Simulation summary

tetragonal ordered PbZr₀.₅Ti₀.₅O₃ (space group P4mm, tetragonal), uniaxial strain ε = -2% along [110] by GGA-PBE => average volume per atom 14.5 Å³/atom
hexagonal Cs1 La1 Se6 Zr2 (space group P-6m2, hexagonal) by PET-OMat-S (machine-learned potential) => average volume per atom 28.1 Å³/atom
rhombohedral ordered In₀.₄Ga₀.₂Al₀.₄Sb (space group R3m, rhombohedral), uniaxial strain ε = +1% along [1-100] by GGA-PBE => average volume per atom 32.8 Å³/atom
monoclinic Hf1 O8 Ti2 W1 (space group Cm, monoclinic), uniaxial strain ε = +4.5% along [010] by DFT-LDA => average volume per atom 12.6 Å³/atom
Al2PSb (space group P3m1) by CHGNet 0.3.0 (machine-learned potential) => average volume per atom 24.5 Å³/atom
B1 VC by GGA-PBEsol => average volume per atom 8.8 Å³/atom; vs measured: volume = 9.14 Å³/atom (diffraction)
WC-type MoP, (0001)-plane biaxial strain: -0.5% by PBE+D2 => average volume per atom 14.3 Å³/atom; vs measured: unstrained MoP (P-6m2): volume = 14.35 Å³/atom (diffraction)
trigonal Al1 B5 N5 P1 (space group P3m1, trigonal) by DFT-LDA => average volume per atom 7.4 Å³/atom
cubic Ge1 Hf1 O3 (space group Pm-3m, cubic) by GGA-PBEsol => average volume per atom 13.4 Å³/atom
monoclinic N7 Sc4 Y3 (space group C2/m, monoclinic) by GGA-PBEsol => average volume per atom 12.5 Å³/atom
trigonal ordered GaTe₀.₅Se₀.₂₅S₀.₂₅ (space group P3m1, trigonal) by MACE-MPA-0+D3(BJ) (machine-learned potential) => average volume per atom 26.4 Å³/atom
monoclinic Al1 Ga5 N3 Sb3 (space group Pm, monoclinic), (010)-plane biaxial strain: -1% by GGA-PBE => average volume per atom 22.4 Å³/atom
orthorhombic Mn1 Mo1 (space group Cmmm, orthorhombic) by GGA-PBE => average volume per atom 13.7 Å³/atom
CuBi (space group P63/mmc), +3.6% uniaxial strain along [1-100] by GGA-PBEsol => average volume per atom 21.0 Å³/atom
cubic S2 Sn1 (space group Fd-3m, cubic) by GGA-PBEsol => average volume per atom 23.1 Å³/atom
cubic Ba1 Mn1 O3 (space group Pm-3m, cubic) by GGA-PBE => average volume per atom 12.1 Å³/atom; vs measured: Ba1 Mn1 O3 (P63/mmc): volume = 13.54 Å³/atom (diffraction)
3C-Ag by r²SCAN => average volume per atom 17.3 Å³/atom; vs measured: volume = 17.05 Å³/atom (293 K, diffraction)
TiNb3Co8 (space group P-4m2), -1% biaxial strain in the (001) plane by GGA-PBE => average volume per atom 12.4 Å³/atom
monoclinic ordered Mg₀.₇₅Cd₀.₂₅O (space group Cm, monoclinic), P = 2 GPa by SevenNet-l3i5 (machine-learned potential) => average volume per atom 12.5 Å³/atom
rhombohedral ordered LiTa₀.₅Nb₀.₅O₃ (space group R-3, rhombohedral), (11-20)-plane biaxial strain: -4.5% by GGA-PBE => average volume per atom 10.2 Å³/atom
tetragonal I2 K2 Na2 O1 (space group I4/mmm, tetragonal), P = 1 GPa by SevenNet-l3i5+D3(BJ) (machine-learned potential) => average volume per atom 28.8 Å³/atom
α-cristobalite SiO₂ (space group P4₁2₁2, tetragonal), (001)-plane biaxial strain: +2.4% by non-SCC DFTB (tight binding) => average volume per atom 14.3 Å³/atom; vs measured: unstrained SiO2 (P41212): volume = 14.11 Å³/atom (10 K, diffraction)
trigonal ordered SnS₁.₅Se₀.₅ (space group P3m1, trigonal) by SevenNet-0+D3(BJ) (machine-learned potential) => average volume per atom 22.7 Å³/atom
MnFe2Ni3 (space group C2/m) by GGA-PBEsol => average volume per atom 10.6 Å³/atom